Simulation summary

According to PBE+U, Mn2LuO4 [I4_1/a] has a V/N of 11.1 Å3/atom.
According to LDA, Fe7W [Im-3m] has an electronic density of states near the Fermi level (within about 0.2 eV) of 0.700 states/eV per atom, a DOS spin polarization near E_F of 0.95 % and a maximum local spin moment of 2.285 Bohr magnetons.
According to PBEsol, AgLuK2I6 [Fm-3m] has an electron band mass of 0.22 m_0.
According to PBEsol, NbRu2CN2 [Pm] has a V/N of 10.7 Å3/atom.
At the WC level, a two-dimensional (2D) nanosheet of SnPbS2 (remark: doubtful) shows an electron affinity (EA) of 3.47 eV.
According to PBEsol, NaCuSe [P4/nmm] (-1% uniaxial strain along [110]) has a V/N of 18.4 Å3/atom. In the lab, unstrained NaCuSe (P4/nmm) shows a volume of 19.11 Å³/atom (diffraction).
At the MACE-MPA-0 (machine-learned potential) level, AuCu3-type In3Sc [Pm-3m] shows a longitudinal wave velocity of the polycrystalline aggregate of 3.611 km/s, a transverse elastic wave velocity in the polycrystal of 1.910 km/s and a Debye temperature derived from elastic moduli of 222.5 K.
At the PET-OMat-S (machine-learned potential) level, NiCoRu2Si8 [Cm] shows a V/N of 13.9 Å3/atom.
According to PBE, CePbAl2O6 [R32] has a unit cell dimension a of 5.403 Å, a lattice parameter c of 13.16 Å, a crystallographic density D_x of 7.448 g/cc, a mean nearest-neighbour (NN) spacing of 2.018 Å, a minimum distance from Ce to its nearest neighbors of 2.288 Å and a largest Ce–ligand distance in the first coordination shell of 2.288 Å.
At the SevenNet-l3i5 (machine-learned potential) level, FeCs2Cl4 [I4/mmm] shows an arithmetic mean of the Voigt and Reuss shear moduli of 4.83 GPa, an E_VRH of 13.27 GPa, an elastic stiffness constant C11 of 32.16 GPa, an elastic stiffness constant C12 of 9.67 GPa, an elastic stiffness constant C13 of 10.35 GPa and an elastic stiffness constant C33 of 31.67 GPa.
According to SevenNet-0 (machine-learned potential), anti-CdI2-type ditantalum carbide ((0001)-plane biaxial strain: +2%) has a V/N of 14.3 Å3/atom. Measurements on unstrained Ta2C (P-3m1) find a volume of 13.77 Å³/atom (293 K, diffraction).
According to LDA, GaScMgO4 [R3m] has a calculated smallest direct gap of 3.340 eV.
According to LDA, ordered Zr1.5Ti1.5Hg [R32] ((10-10)-plane biaxial strain: +1%) has a V/N of 18.7 Å3/atom.
At the PBE level, In4BPAs4 [I4mm] (remark: doubtful) shows an electronic density of states near the Fermi level (within about 0.2 eV) of 0.412 states/eV per atom.
At the vdW-DF-cx level, boron nitride (BN) [Fmm2] (ε_[010] = -1%, uniaxial) (remark: without LO-TO splitting) shows an ω_max(Γ) of 1388 cm⁻¹. In the lab, unstrained BN (hexagonal, AA' stacking, P63/mmc) shows a highest zone-centre phonon of 1366 cm⁻¹ (Raman spectroscopy).
According to PBEsol, B2 nickel monoaluminide has a crystallographic density D_x of 6.069 g/cc, a mean nearest-neighbour (NN) spacing of 2.479 Å, a unit cell dimension a of 2.862 Å and a mean distance between the nickel site and the 8 closest atoms of 2.479 Å. When it is measured, the density is 5.88 g/cm³ (polycrystal, 99.5% dense, field-sintered) and a = 2.88 Å (B2, kappa-iii precipitate in cast nickel-aluminium bronze).
At the r2SCAN level, In4ZnCdO8 [F-43m] (ε_[001] = +1.5%, uniaxial) shows a strain energy of 0.960 meV/atom and a σ_uniaxial (tensile > 0) of 1.622 GPa.
At the PBEsol level, Sr2SbVO6 [P4/mmm] shows a ΔH_f of -2.45 eV/atom.
According to PET-OMAD-S (machine-learned potential), TaNbRu6 [P4/mmm] (+1.2% shear strain between [001] and [110]) has a strain energy of 1.050 meV/atom and a tangential stress of 1.951 GPa.
According to PET-OMAD-S+D3(BJ) (machine-learned potential), 3R-tungsten(IV) sulfide [R3m] has a V/N of 16.5 Å3/atom. Experiment gives WS2 (R3m) a volume of 17.74 Å³/atom (diffraction).
According to MACE-MPA-0 (machine-learned potential), Al2GaScO6 [R3] has a bulk elastic modulus of 200 GPa.
At the PBEsol level, BaHfO2F2 [R3m] shows a calculated smallest direct gap of 4.544 eV.
According to r2SCAN, W2SeO9 [P4/mmm] (pressurized to 3 GPa) (remark: doubtful) has an electronic density of states near the Fermi level (within about 0.4 eV) of 0.270 states/eV per atom.
According to PBEsol, Al2Ga4P3As3 [Cm] (ε_[010] = +2%, uniaxial) has an electron band mass of 0.09 m_0.
According to PBEsol, NbLaBa2O6 [Fm-3m] (remark: without LO-TO splitting) has an ω_max(Γ) of 802 cm⁻¹.
According to LDA, rock-salt muriate of potash [Fm-3m] has a V/N of 27.9 Å3/atom. As measured, KCl (Fm-3m) has a volume of 31.15 Å³/atom (diffraction).
According to PBEsol, In3Bi [Fm-3m] has a ΔH_f of 0.02 eV/atom.
At the MACE-MPA-0 (machine-learned potential) level, Sc2YN3 [P-3m1] shows a V/N of 12.6 Å3/atom.
At the GW (G₀W₀@LDA) level, GaAlSb2 [P3m1] (at 20 GPa) shows a calculated smallest direct gap of 1.608 eV.
According to GFN1-xTB (tight binding), Sn2GeSi [Pmm2] (-0.5% biaxial strain in the (001) plane) has a strain energy of 0.362 meV/atom and a mean in-plane normal stress in the tension-positive convention of -0.379 GPa.
At the PBE level, CuGaInO4 [R3m] (uniaxial ε_[11-20] = +1.5%, ε_⊥ = 0) shows a mean nearest-neighbour (NN) spacing of 2.003 Å, a minimum distance from Cu to its nearest neighbors of 1.998 Å and a largest Cu–ligand distance in the first coordination shell of 2.153 Å.
According to PBEsol, Mg2AsCl [P3m1] ((0001)-plane biaxial strain: -2.4%) (remark: without LO-TO splitting) has an ω_max(Γ) of 339 cm⁻¹.